According to DFT-r2SCAN, stannite copper zinc silicon sulfide has a total (electronic + ionic) dielectric constant of 9.1. According to DFT-HSE06, Zn4Cu2Au4ZrHf (C2/m) has a cell volume per atom of 16.6 Å³ per atom. According to DFT-PBEsol, CaSnS3 (Pnma) has a cell volume per atom of 21.9 Å³ per atom. At the DFT-PBEsol level, AlPSe4 (I-4) shows a bulk modulus K of 21 GPa. According to HSE12s, Nb7Ta2 (C2/m) (-1% biaxial strain parallel to (100)) has a density of electronic states g(E) within roughly 0.2 eV on either side of the Fermi level of 1.201 states/eV per atom, an E_strain of 2.071 meV per atom and a direction-averaged in-plane stress σip (positive for tension) of -1.674 GPa. According to rVV10, Ga2SeS (P3m1) (+0.5% [1-100] uniaxial strain) has a calculated band gap of 0.64 eV. At the r²SCAN+SOC level, Ag4PdCu (C2/m) shows a cell volume per atom of 15.9 Å³ per atom. According to DFT-HSE06, Ba2Ga3Si3In2 (C2) has a density of electronic states g(E) within roughly 0.4 eV on either side of the Fermi level of 0.282 states/eV per atom. According to DFT (LDA), NbTi2GeSi5 (C2) has an enthalpy of formation of -0.62 eV atom⁻¹. At the MACE-MPA-0 (machine-learned potential) level, CoPdO2 delafossite (-0.75% [1-100] uniaxial strain) (remark: without LO-TO splitting) shows a highest-frequency Γ mode without LO–TO splitting of 527 cm^-1. When unstrained CoPdO2 (delafossite, R-3m) is measured, the highest zone-centre phonon is 730 cm⁻¹ (single crystal). At the r²SCAN+SOC level, MoTe2 (molybdenum ditelluride) (Pnnm) shows a cell volume per atom of 24.0 Å³ per atom. Measurements on MoTe2 (P63/mmc) find a volume of 24.96 Å³/atom (diffraction). At the DFT-HSE06 level, Al2RaH6 (R3m) (remark: doubtful) shows a direction-averaged hole mass mh (harmonic mean) of 1.269 mₑ. At the DFT-HSE06 level, PbAuAgO2 (C2/c) shows a calculated band gap of 1.70 eV. At the DFT-r2SCAN level, Cu2Pd3Ge (Cmmm) (-2% [010] uniaxial strain) shows a lowest optical-branch frequency at the BZ center (negative for an imaginary mode) of 88.29 cm^-1. At the DFT-PBEsol level, Ba6SeSTe4 (C2/m) shows a direction-averaged hole mass mh (harmonic mean) of 0.421 mₑ, a G_VRH of 19.54 GPa, a VRH Young's modulus of 49.47 GPa, a polycrystalline Poisson's ratio ν (Hill average) of 0.265 and a longitudinal wave velocity of the polycrystalline aggregate of 3.446 km s⁻¹. According to HSE06+D3(BJ), HfTeSe (C2/m) (remark: doubtful: the gap is so narrow that the bands may be crossed or inverted) has a calculated band gap of 0.06 eV.